Calculated properties

Al3Cu7Ca2 (space group P2/m), (102) surface by r2SCAN meta-GGA -> surface energy 1.3 J/m2
Zr3Er5N8 (space group R-3m) by r2SCAN meta-GGA (remark: 4f levels left out) -> theoretical band gap 0.0 eV
PdNiTe (space group Pnma) by G₀W₀@r²SCAN -> lifetime of electrons at 2 eV by G0W0 7.2 fs, inelastic mean free path of electrons at 2 eV by G0W0 3.8 nm, inelastic mean free path of electrons at 5 eV by G0W0 1.6 nm, lifetime of holes at 2 eV by G0W0 3.8 fs, inelastic mean free path of holes at 2 eV by G0W0 0.39 nm
Mg2Te3O8 (space group C2/c) by r2SCAN meta-GGA -> density 4.92 g/cm³, energy above competing phases -28 meV/atom, cohesive energy 4.28 eV/atom
Ti3InSe6 (space group P-3m1) by r²SCAN+rVV10, for the best-conducting or the mean polarisation (remark: above a zero of ε1 at 0.50 eV that is too damped to count) -> energy of the lowest plasmon for the best-conducting or the mean polarisation 7.00 eV
SnGa2Te (space group I-42d), gap: own, wavelength: 589, thickness: 500 by r²SCAN with independent particles and r²SCANh's gap, at long wavelengths -> long-wave refractive index by independent particles 3.756, long-wave birefringence by independent particles 0.071
Li3Cr2VO6 (space group C2/m), temperature: 300 by Boltzmann equation in r²SCAN+U -> mean width of the phonons, as a share of their frequency, at 300 K by the Boltzmann equation in r2SCAN+U 2.39 %, share of the lattice thermal conductivity that is tunnelling between modes at 300 K by the Boltzmann equation in r2SCAN+U 7.72 %
Ca3Te2S (space group C2/c) by HSE06 hybrid DFT -> theoretical least direct gap 3.04 eV
CaIn2O4 (space group Fd-3m) by r²SCAN+U -> net magnetic moment 0.0 μB/atom
Ga7Cs (space group R-3m) by r2SCAN meta-GGA -> volume 23 Å³/atom; vs experiment: volume 22.97 Å³/atom (diffraction)
FeSi-type RuSi (space group P213), start: r²SCAN by GW (G₀W₀@r²SCAN) -> theoretical band gap 0.4 eV; vs experiment: band gap 0.31 eV (activated resistivity)
In2AgAsTe2 (space group Cc) by HSE06 hybrid DFT -> theoretical least direct gap 0.64 eV
LiNaAs2S4 (space group P1) by a thermal average over PBEsol's bands (fitted to HSE06's, with spin-orbit coupling) -> holes' conductivity mass on HSE06's bands 0.861 mₑ
cubic vacancy-ordered double perovskite SnRb2I6 by HSE06 hybrid DFT -> theoretical band gap 0.8 eV
honeycomb layered Co2Na3SbO6 by r²SCAN+U+rVV10 -> formation energy -1.7 eV/atom
calcium-ferrite-type Ga2CaO4 (space group Pnma) by r²SCAN0 -> static dielectric constant 13; vs experiment: Ga2CaO4 (phase not stated): static permittivity 10.6 (ceramic, at microwave frequency, sintered at 1275 C)